Calculated properties

[HSE06] TaOI2, sheet: ionization potential (IP) = 5.64 eV
[r²SCAN] WMoRh2Co4 (Amm2), neutral Rh-on-W antisite, 32-atom cell: average outward relaxation of the first-neighbor shell around the defect = 0.001 Å, largest atomic shift in the host crystal = 0.022 Å
[HSEsol] Ta2Co (I4/mcm): volume = 14.9 Å^3/atom [expt.: volume = 15.49 Å³/atom (diffraction)]
[LDA] RbScS2, (11-20) film, about 10 Å thick, with sodium in place of the outermost rubidium: electron affinity χ = 3.66 eV
[HISS] Fe7GaAl4 (P-3m1): magnetic moment = 1.50 Bohr magnetons per atom
[GGA-PBEsol] Mg3Y4Ru2 (P2/m): B0 = 50 GPa
[r²SCAN] Pd7ZnSb2As2 (I4/mmm): density of electronic states g(E) within roughly 0.4 eV on either side of the Fermi level = 0.426 states/eV per atom
[r²SCAN] Ca2MgPt4Ge3 (C222): density of electronic states g(E) within roughly 0.4 eV on either side of the Fermi level = 0.464 states/eV per atom
[Stillinger-Weber (force field)] Hg2Zn3S4Se (I-4m2): elastic stiffness coefficient c44 = 28.07 GPa, Poisson's ratio νH in the Hill approximation = 0.347, isotropic aggregate VP = 4.369 km/s, polycrystalline transverse sound velocity = 2.115 km/s, Debye temperature ΘD from the average sound velocity = 250.5 K
[PBEsol+DMFT] Hf3Mn2Ag (P4/mmm): largest local d moment surviving at long times in the paramagnet = 0.315 Bohr magnetons, max. d-shell μ_inst = 1.806 Bohr magnetons, quasiparticle mass renormalization = 1.253
[GGA-PBEsol] KRhTe2 (P-3m1): elastic stiffness coefficient c13 = 26.51 GPa, elastic stiffness coefficient c33 = 60.05 GPa, elastic stiffness coefficient c44 = 22.10 GPa, Poisson's ratio νH in the Hill approximation = 0.267, isotropic aggregate VP = 3.653 km/s, polycrystalline transverse sound velocity = 2.060 km/s
[r²SCAN] Fr2CuF6 (Fm-3m): unit-cell parameter a = 9.124 Å